Computed values

Within GGA-PBEsol, tausonite (SrTiO3) ((111) in-plane biaxial strain of +0.75%) is found to have a cell volume per atom of 11.9 Å³/atom. When unstrained SrTiO3 (Pm-3m) is measured, the volume is 11.91 Å³/atom (diffraction).
GaAlO3 (space group R3m) was studied in PBE+D3(BJ), where its unit-cell edge length a equals 3.018 angstrom, its unit-cell edge length c equals 19.73 angstrom, its D_calc equals 4.631 g/cm³ and its nearest-neighbor distance averaged over all atoms equals 1.858 angstrom.
NaMnHg2F7 (space group Imma) was studied in PBE+U, where its formation energy equals -2.22 eV/atom.
Within GGA-PBE, AuCuBr2 (space group R3m) (P = 1.5 GPa) is found to have a cell volume per atom of 25.4 Å³/atom.
AuO2 (space group P42/mnm) was studied in rVV10 (remark: doubtful), where its cell volume per atom equals 12.4 Å³/atom.
Mg4CBr4 (space group I4/mmm) (P = 6 GPa) was studied in GW (G₀W₀@PBE), where its calculated E_gap equals 1.97 eV.
SnGeS3Se (space group P1) (+1.5% biaxial strain in the (001) plane) was studied in rSCAN, where its cell volume per atom equals 27.8 Å³/atom.
Within rev-vdW-DF2, TiMoTe4 (space group P-3m1) is found to have a DOS within ~0.4 eV of E_F of 0.418 states/eV per atom.
Within HSE06@PBE, GeZnSn2O6 (space group R3) is found to have a calculated smallest direct gap of 3.216 eV.
K2ReCl3Br3 (space group R3m) ([0001]–[1-100] shear strain: +3%) was studied in GGA-PBE, where its nearest-neighbor distance averaged over all atoms equals 2.692 angstrom, its minimum first-shell distance around Re equals 2.371 angstrom and its longest Re bond length in the first coordination shell equals 2.533 angstrom.
Within r²SCAN, a 2D slab of AsSbSeTe2 is found to have a calculated E_gap of 0.87 eV.
Within optB88-vdW, Zr2NiZnAl2 (space group C2/m) is found to have a DOS within ~0.2 eV of E_F of 0.747 states/eV per atom.
PbZnSSe (space group Pmm2) was studied in PBE0@PBE, where its calculated E_gap equals 1.75 eV.
K2NiO2 (space group I4/mmm) ((001) in-plane biaxial strain of -3.6%) was studied in GGA-PBEsol, where its lowest optical phonon frequency at Γ (imaginary shown as negative) equals 89.17 cm^-1.
TiNbS4 (space group P-4m2) was studied in MACE-MPA-0 (machine-learned potential), where its cell volume per atom equals 18.3 Å³/atom.
Li2CoO2F (space group P-3m1) was studied in PBE+U, where its magnetic moment equals 0.00 μB/atom.
Within GGA-PBEsol, ordered Mo0.5W0.5SSe (space group P3m1) (remark: doubtful: it includes the strain energy of another functional's geometry) is found to have a formation energy of -0.79 eV/atom.
Within GGA-PBEsol, rutile HfO2 (space group P42/mnm) (starting from the Imma phase) is found to have a relative energy E_rel (reference: Pa-3 structure) of -104.2 meV/atom.
1T-HfSe2 was studied in HSE, where its calculated E_gap equals 1.04 eV. Experimentally, HfSe2 (P-3m1) has a band gap of 1.1 eV.
NaI (space group Fm-3m) (+2.4% biaxial strain in the (110) plane, other dimensions held) was studied in GGA-PBEsol, where its static dielectric constant ε_0 equals 8.4. Measurements on unstrained NaI (Fm-3m) find a static permittivity of 7.3 (single crystal, 293 K, at 1 kHz).
PbSi4C5 (space group R3m) was studied in PET-OMat-S (machine-learned potential), where its cell volume per atom equals 11.9 Å³/atom.
Within DFT-LDA, YGa2Al3N6 (space group Cm) is found to have an average electron effective mass of 0.26 mₑ.
ordered Hf0.5Ti0.5OS (space group Cmmm) (P = 8 GPa) was studied in GGA-PBE, where its cell volume per atom equals 14.8 Å³/atom.
Nb3Co3SnGeSi2 (space group Pm) (+1% axial strain in the [100] direction) was studied in r²SCAN, where its unit-cell edge length a equals 6.223 angstrom, its D_calc equals 7.523 g/cm³ and its nearest-neighbor distance averaged over all atoms equals 2.382 angstrom.
Ag2CuSn (space group Pmn21) (P = 5 GPa) was studied in SevenNet-0 (machine-learned potential), where its cell volume per atom equals 16.9 Å³/atom.
Within DFT-LDA, Sc3AlIn2N6 (space group C2/m) is found to have a formation energy of -1.33 eV/atom.
SO2 (space group Pmc21) was studied in PBE+D3(BJ) (remark: doubtful), where its cell volume per atom equals 14.4 Å³/atom. Experiment gives SO2 (Aea2) a volume of 18.45 Å³/atom (143 K, diffraction).
Ti2NbAl9 (space group C2/m) was studied in GGA-PBEsol (remark: doubtful: it includes the strain energy of another functional's geometry), where its formation energy equals -0.41 eV/atom.
Within PET-OMat-S (machine-learned potential), Nb2WCrN4 (space group Amm2) (-1% biaxial strain in the (001) plane) is found to have a cell volume per atom of 10.1 Å³/atom.
Within DFT-LDA, TaWC2 (space group R-3m) is found to have a DOS within ~0.2 eV of E_F of 0.373 states/eV per atom and a ⟨v_F⟩ of 7.528 10⁵ m/s.
ordered W0.5Mo0.5Se1.5Te0.5 (space group P3m1) was studied in PBE+D3(BJ), where its cell volume per atom equals 20.7 Å³/atom.
Within GGA-PBEsol, Hf2Mo2C3N (space group R3m) is found to have a DOS within ~0.2 eV of E_F of 0.332 states/eV per atom.